Compound	Symmetry	System	experiment	Theory	Remark	top zone-centre optical mode [cm-1]
Mg6GeO8	Fm-3m	-	-	PBEsol	without LO-TO splitting	602
ZnTe	P6422	+2.4% biaxial strain in the (11-20) plane, other dimensions held	unstrained ZnTe (zinc blende, F-43m): highest zone-centre phonon = 177 cm⁻¹ (single crystal, 300 K, off-resonance Raman)	HSE06	without LO-TO splitting	177
Be3ZnSeTe3	Pm	-1% biaxial strain in the (100) plane	-	r2SCAN	without LO-TO splitting	525
NaClF6	R-3	-	-	LDA	doubtful: it relaxed to a cell whose proportions differ from the given one's by over 8%; without LO-TO splitting	589
FrCsAg2Te2	P-3m1	-	-	PET-MAD-S 1.6 (machine-learned potential)	without LO-TO splitting	124
In7N3As3Sb	Imm2	uniaxially strained by -1.6% along [001]	-	r2SCAN	without LO-TO splitting	486
germanium selenide (GeSe)	P3m1	-	GeSe (gamma, hexagonal layered, P63mc): highest zone-centre phonon = 269 cm⁻¹ (Raman spectroscopy)	LDA	without LO-TO splitting	249
WNi2	Immm	-	-	SevenNet-0 (machine-learned potential)	without LO-TO splitting	218
GaAlAsN	P3m1	-	-	PBEsol	without LO-TO splitting	661
TlCu3O2	P2	-	-	PBEsol	without LO-TO splitting	719
NbTi2RuN4	P3m1	-	-	PBEsol	without LO-TO splitting	601
Sr2RuAlO6	Fm-3m	under biaxial strain of +1.5% in the (001) plane, other dimensions fixed	-	PBEsol	not the ground state; without LO-TO splitting	773
Ga6PAs2Sb3	P3m1	-	-	r2SCAN	without LO-TO splitting	352
platinum ditelluride (PtTe2)	P-3m1	uniaxially strained by +1% along [11-20]	-	LDA	without LO-TO splitting	171
CaMnRhP2	I-4m2	+0.5% uniaxial strain along [100]	-	PBEsol	without LO-TO splitting	396
ordered GaTe0.25S0.75	P3m1	-2.25% (0001) biaxial strain	-	vdW-DF2	without LO-TO splitting	313
Al2SiTe	I-42d	-	-	HSE06	without LO-TO splitting	475
MgYPt2	Fm-3m	-	-	r2SCAN	without LO-TO splitting	241
bismuth sulfide (Bi2S3)	P21/c	-	-	r2SCAN+D3(BJ)	without LO-TO splitting	308
In3AsS3	Cm	+4.5% uniaxial strain along [001], other dimensions held	-	PBEsol	without LO-TO splitting	332
Tl2SiSe3	P-1	-2.4% (001) biaxial strain	-	PBEsol	without LO-TO splitting	446
SrCoSi	P4/nmm	-	-	r2SCAN	without LO-TO splitting	398
zirconium ditelluride (ZrTe2)	R-3m	-	-	LDA	without LO-TO splitting	218
YCu6Sb	P4/mmm	-	-	MACE-MPA-0 (machine-learned potential)	without LO-TO splitting	191